First-principles data

Q: What does r²SCAN give for ordered PtPdGe0.5Si1.5 (space group Pm, monoclinic) (-3% [001] uniaxial strain)?
A: The longest distance from Pt to its first shell of neighbours is 3.054 Å and the mean transverse strain is 1.116 %.

Q: What does PBE give for ZrHfSrPbO6 (space group F-43m, cubic)?
A: The formation energy is -2.99 eV per atom.

Q: What does PBE give for ordered W0.5Mo0.5O3 (space group Cmm2, orthorhombic) (under uniaxial strain of +2% in the [100] direction, other dimensions fixed) (remark: doubtful)?
A: The mean electron effective mass is 0.48 electron masses.

Q: What does PBEsol give for GeSi2O6 (space group C222, orthorhombic) ((100) plane strained biaxially by +2%, remaining dimensions unchanged)?
A: The theoretical band gap is 4.09 eV.

Task: estimate the WC result for Sn3S2Se (space group P-3m1, trigonal) (remark: doubtful: it includes the strain energy of another functional's geometry).
Answer: formation energy -0.44 eV per atom

Q: What does PBEsol give for the Ni-Ir compound NiIr (space group Pm-3m, cubic) (at 1.5 GPa)?
A: The density of states within about 0.2 eV of the Fermi level is 1.154 states/eV per atom, the mean Fermi velocity is 4.060 10⁵ m/s, the elastic constant C11 is 312.0 GPa, the elastic constant C12 is 320.8 GPa and the elastic constant C44 is 227.1 GPa.

Q: What does PBE0 give for a 2D sheet of PbF4 (lead fluoride)?
A: The electron affinity is 7.29 eV.

Task: estimate the PBE result for AuSb3 (gold antimonide) (space group P4/mmm, tetragonal).
Answer: volume 28.3 Å³ per atom
Experiment gives AuSb3 (Im-3m) a volume of 28.09 Å³/atom (diffraction).

Q: What does MACE-MPA-0+D3(BJ) (machine-learned potential) give for CaTaVO6 (calcium tantalum vanadium oxide) (space group F-43m, cubic)?
A: The volume is 12.7 Å³ per atom.

Q: What does LDA give for Fe4CoPd2Ni (space group R3m)?
A: The density is 9.717 g/cm³, the mean distance to the nearest neighbour is 2.375 Å, the lattice constant a is 4.044 Å, the lattice constant c is 20.05 Å and the mean distance from the Pd site to its 14 nearest neighbours is 2.683 Å.

Q: What does PBEsol give for Ti4AlN3 (space group P63/mmc) (+3% biaxial strain in the (0001) plane)?
A: The energy relative to the unstrained cell is 27.45 meV/atom and the mean in-plane stress, positive in tension is 12.62 GPa.

Q: What does GFN1-xTB (tight binding) give for CaF2-type CoSi2?
A: The volume is 13.7 Å³ per atom.
In experiments on it, the volume is 12.87 Å³/atom (diffraction).

Q: What does SevenNet-l3i5 (machine-learned potential) give for TiMgGeO5 (space group Amm2, orthorhombic) (+2.4% isotropic strain within the (010) plane)?
A: The energy relative to the unstrained cell is 7.793 meV/atom and the mean in-plane stress, positive in tension is 4.262 GPa.

Q: What does PBE+U give for MgNiFe4O8 (space group R3m) (at 6 GPa)?
A: The largest spin moment on one atom is 4.184 μB.

Q: What does PBEsol give for Li2Sn2O5 (lithium tin oxide) (space group Ccc2, orthorhombic) (+0.5% [010] uniaxial strain)?
A: The volume is 15.1 Å³ per atom.

Q: What does MACE-MPA-0 (machine-learned potential) give for the Mn-Fe-Co compound MnFe2Co (space group R-3m, rhombohedral) (-1% [11-20] uniaxial strain)?
A: The energy relative to the unstrained cell is 0.269 meV/atom and the uniaxial stress, positive in tension is -0.946 GPa.

Q: What does PBE give for the Ru-Co-Ag compound Ru2Co3Ag5 (space group P-6m2, hexagonal)?
A: The volume is 14.9 Å³ per atom.

Q: What does r²SCAN give for ordered SnS0.5Te0.5 (space group Cm, monoclinic)?
A: The theoretical band gap is 0.31 eV.

Task: estimate the PBEsol result for ordered In0.5Ga0.5N (space group R3m, rhombohedral) (at 1 GPa).
Answer: lattice constant a 3.344 Å, lattice constant c 16.52 Å, density 6.616 g/cm³ and mean distance to the nearest neighbour 1.990 Å

Task: estimate the PBE result for IrCoAl2 (space group P4/mmm).
Answer: density 9.963 g/cm³, mean distance to the nearest neighbour 2.522 Å, lattice constant a 2.950 Å, lattice constant c 5.843 Å and mean distance from the Ir site to its 8 nearest neighbours 2.598 Å

Task: estimate the PBEsol result for a 2D sheet of TaS2 (tantalum sulfide).
Answer: work function 5.10 eV

Task: estimate the MACE-MPA-0 (machine-learned potential) result for MoSnSi (molybdenum tin silicide) (space group P3212, trigonal) (remark: without LO-TO splitting).
Answer: highest zone-center phonon frequency 248 cm⁻¹

Q: What does PBE0@PBE give for a 2D sheet of BiCl3 (bismuth chloride)?
A: The electron affinity is 3.65 eV.

Q: What does SevenNet-0 (machine-learned potential) give for Ga2O3 (space group R3m) (on the lattice of Al2O3)?
A: The lowest optical phonon at the zone centre (negative if imaginary) is 128.9 cm⁻¹.